DFT results

1. TiZrSr₂O₆ [I4/m, No. 87]: r²SCAN (remark: doubtful: it includes the strain energy of another functional's geometry) formation energy from the elements -3.55 eV per atom
2. Pb₄SnSTe₄ [R3m, No. 160]: revTPSS (remark: doubtful) directionally averaged hole effective mass (harmonic mean) 0.110 m_0
3. ST12 Ge: GGA-PBE calculated Eg (direct) 0.282 eV
4. Ru₃W₃P₂ [Pm, No. 6]: PET-OMat-S (machine-learned potential) (remark: without LO-TO splitting) top zone-centre optical mode 428 1/cm
5. Cu₄SrAs₂ [R-3m, No. 166]: AM05 D(E) averaged from about 0.2 eV below to about 0.2 eV above EF 0.245 states/eV per atom
6. SnHfPb₂O₆ [Pmm2, No. 25]: GGA-PBE V/N 14.4 Å³ per atom
7. Fe4Co3Ni [Cmmm]: EAM (force field) V/N 11.4 Å³ per atom
8. YScInN3 [I4mm], -2% biaxial strain in the (100) plane: PET-OMAD-S (machine-learned potential) (remark: without LO-TO splitting) top zone-centre optical mode 620 1/cm
9. LaSi₂NbO₈ [I-4m2, No. 119], (001) in-plane biaxial strain of +1.5%: PET-OMat-S (machine-learned potential) V/N 12.5 Å³ per atom
10. Sn₂LaKO₆ [P4/mmm, No. 123], (001) in-plane biaxial strain of +2.4%: HSE06@PBE calculated E_gap 2.76 eV
11. V2Co3Cu3 [C2/m], -3% uniaxial strain along [001]: LDA D(E) averaged from about 0.2 eV below to about 0.2 eV above EF 0.634 states/eV per atom
12. ilmenite-type SnMgO₃ [R-3, No. 148]: HSE06@PBE calculated Eg (direct) 4.307 eV
13. Co₂Li₃Na₁₁O₉ [P3, No. 143]: PBE+U maximum local spin moment 2.640 μB
14. MgCdZn2S4 [P3m1]: MACE-MPA-0 (machine-learned potential) formation energy from the elements -0.91 eV per atom
15. CuSbS₂ [R3m, No. 160], under an applied pressure of 8 GPa: r²SCAN D(E) averaged from about 0.2 eV below to about 0.2 eV above EF 0.545 states/eV per atom, average band velocity magnitude at EF 5.175 10⁵ m/s
16. Sr₂NCl [R-3m, No. 166], (0001) in-plane biaxial strain of -2%: CHGNet 0.3.0+D3(BJ) (machine-learned potential) lowest ω_opt(Γ) (< 0 if imaginary) 75.31 1/cm
17. Ni₃Co₄Fe₇ [P4/mmm, No. 123], uniaxial strain ∥ [001]: -2.25%: r²SCAN net magnetic moment μ 2.15 μ_B/atom
18. BiCu₂SbS₄ [P2₁/m, No. 11], uniaxial strain ∥ [010]: -2.4%: GGA-PBE cell length a 6.223 Å, b lattice parameter 3.801 Å, cell length c 14.67 Å, theoretical density 5.607 g/cm^3, average nearest-neighbor distance 2.366 Å, shortest Bi–neighbor distance in the first coordination shell 2.591 Å
19. TiHf₂O₆ [P-3m1, No. 164]: r²SCAN V/N 10.3 Å³ per atom
20. Al₂TiHf₃C₂ [P3m1, No. 156]: r²SCAN+rVV10 D(E) averaged from about 0.4 eV below to about 0.4 eV above EF 0.309 states/eV per atom
21. B-Nb2O5 [C2/c], -1% uniaxial strain along [010]: CHGNet 0.3.0 (machine-learned potential) V/N 12.8 Å³ per atom [measured: unstrained Nb2O5 (C2/c): volume = 11.91 Å³/atom (diffraction)]
22. FeNi [R-3m]: optB86b-vdW net magnetic moment μ 1.53 μ_B/atom [measured: Fe0.5Ni0.5 (alloy, Fm-3m): saturation moment per atom = 1.69 μB (experimental value quoted from Swartzendruber et al.)]
23. TiAl3-type Ga₃Ta, +2% biaxial strain parallel to (001), zero out-of-plane strain: GGA-PBEsol D(E) averaged from about 0.2 eV below to about 0.2 eV above EF 0.230 states/eV per atom, E_strain 13.49 meV/atom, direction-averaged in-plane stress σip (positive for tension) 6.549 GPa
24. SnGe₃Si₂N₈ [Pm, No. 6], (001) in-plane biaxial strain of +0.5%: GGA-PBE largest N–ligand distance in the first coordination shell 2.023 Å, out-of-plane strain normal to (001) -0.302 %